First-principles data

Compound & Symmetry & Case & lab value & Theory & Remark & Result \\
\hline
Ti8Ru3Pd & P4/mmm & - & - & HSE06 & - & D(E) averaged from about 0.4 eV below to about 0.4 eV above E$_{F}$ 0.638 states/eV per atom \\
Ba4CuAgSc2O8 & I4/mmm & - & - & PBEsol & - & average volume per atom 18.6 A^3/atom \\
GaAl2S3 & C2/m & - & - & LDA & doubtful: it includes the strain energy of another functional's geometry & ΔE$_{f}$ -0.86 eV atom⁻¹ \\
CaGeO$_{8}$Se$_{2}$ & R-3m & - & - & MACE-MPA-0 (machine-learned potential) & - & frequency of the lowest Γ-point optical mode (negative values denote imaginary frequencies) -131.6 cm^-1 \\
C$_{18}$H$_{10}$Cl$_{2}$O$_{2}$S$_{2}$ & P-1 & uniaxial strain ∥ [100]: -1.2% & - & rVV10 & doubtful & effective mass of electrons 5.52 mₑ \\
Ga$_{5}$IrU & P4/mmm & - & volume = 17.96 Å³/atom (diffraction) & r2SCAN & - & average volume per atom 18.1 A^3/atom \\
Be4RuGe & F-43m & - & - & optPBE-vdW & - & bulk elastic modulus 156 GPa \\
Ag$_{5}$Mn & Amm2 & - & - & PBEsol & not the ground state & ΔE$_{f}$ 0.15 eV atom⁻¹ \\